First-principles data

B2 CoAl, point defect Ge_Co, 1 in 16; SCAN; electronic density of states near the Fermi level (within about 0.4 eV) 0.367 states/eV per atom; spin polarization ratio near the Fermi energy 29.48 %; total spin moment per cell 7.628 μB; maximum local spin moment 0.850 μB
HfTa3Si2 (Fmm2), (110) surface plane, 8.8 Å film; AM05; WF 3.6 eV
PbSnSTe (Pmm2); PBEsol; volume per atom 28 Å3/atom
Zn2GaPN4 (I-4); HSE06 (remark: doubtful: it includes the strain energy of another functional's geometry); formation enthalpy -0.5 eV atom⁻¹
Ga3Al2P2As3 (Cm), neutral As vacancy (next to 3 Al and 1 Ga), 30-atom cell; r2SCAN; avg. 1NN radial relaxation around the defect (+ outward, − inward) -0.245 Å; maximum change in position of a host atom 0.329 Å
AgCu7 (I4/mmm), (100) surface, 7.3 Å film; HSE06; theoretical bandgap 0.0 eV
GaS (R-3m); HSE06+D3; a 3.589 Å; unit-cell parameter c 23.66 Å; vs observed: a = 3.605, c = 23.45 Å (3-layer polytype, powder X-ray diffraction)
Au6Si (P4/mmm), point defect N_i^{0}, 28-atom cell, Si-rich; PBEsol (remark: doubtful); E_f 2.1 eV
Mg2Rh3Ge2 (R-3m); PBEsol+DMFT; largest lasting magnetic moment of any d shell in the paramagnetic regime 0.052 μB; largest instantaneous d-shell moment m_inst 1.146 μB
rocksalt ZrN (Fm-3m), (110) surface plane, 9.7 Å film; AM05; electronic density of states near the Fermi level (within about 0.2 eV) 0.308 states/eV per atom
Nb4VRu3 (Cmmm); r2SCAN; ρ_calc 9.606 g/cm^3; ⟨d_NN⟩ 2.722 Å; a 6.310 Å; lattice constant b 8.923 Å; unit-cell parameter c 4.456 Å; mean interatomic distance between vanadium and its 8 nearest neighbouring atoms 2.721 Å
PdAu3In3Sn3 (P3m1), point defect V_In^{0} (next to 1 Au, 3 Pd and 6 Sn), 30-atom cell; r²SCAN+SOC (remark: doubtful); electronic density of states near the Fermi level (within about 0.4 eV) 0.361 states/eV per atom